Computed values

Sn (elemental tin) (space group Pm3̄n) by MACE-MPA-0 (machine-learned potential) → cell volume per atom 28.1 Å3/atom [experiment: Sn (I41/amd): volume = 27.05 Å³/atom (diffraction)]
Cu₂ZnSnSe₂Te₂ (space group P1), P1 ordering, 67% unlike pairs by DFT-PBEsol → cell volume per atom 25.2 Å3/atom
ZrTi₅N₈ (space group Cmmm) by GFN1-xTB (tight binding) → cell volume per atom 9.6 Å3/atom
CoPd2Ni4 (space group R3m) by DFT-PBEsol → cell volume per atom 11.8 Å3/atom
NbMo₃Se₆Te₂ (space group P3m1), under biaxial strain of +0.8% in the (0001) plane by rev-vdW-DF2 → cell volume per atom 22.2 Å3/atom
Ir₇Sn (space group Fm3̄m), under uniaxial strain of +2.4% in the [110] direction by PET-MAD-S 1.6 (machine-learned potential) → cell volume per atom 14.9 Å3/atom
Rb2CaMgSb2 (space group P-4m2), +0.5% uniaxial strain along [001] by DFT (r2SCAN) → cell volume per atom 37.6 Å3/atom
MgCd6ZnS8 (space group P-42m), at 1 GPa by DFT (r2SCAN) → cell volume per atom 23.9 Å3/atom
IrPt₂NiAl₄ (space group Cmmm) by DFT (r2SCAN) → cell volume per atom 13.5 Å3/atom
InAl₇N₂P₆ (space group Pmm2), under uniaxial strain of +2.4% in the [010] direction by GFN1-xTB (tight binding) → cell volume per atom 20.2 Å3/atom
ZnInPS (space group R3m) by MACE-MPA-0+D3(BJ) (machine-learned potential) → cell volume per atom 22.7 Å3/atom
ZnN6 (space group C2) by hybrid DFT (HSE06) → cell volume per atom 14.9 Å3/atom
Li₃SeH (space group Pm3̄m), under biaxial strain of -0.5% in the (111) plane by hybrid DFT (HSE06) → cell volume per atom 11.9 Å3/atom
Zr2Ir2InAl (space group P-6m2) by AM05 → cell volume per atom 17.2 Å3/atom
epsilon-tricobalt nitride, NSP calculation by DFT (r2SCAN) → cell volume per atom 9.2 Å3/atom
TaHfW₂ (space group Fm3̄m) by DFT (r2SCAN) → cell volume per atom 17.5 Å3/atom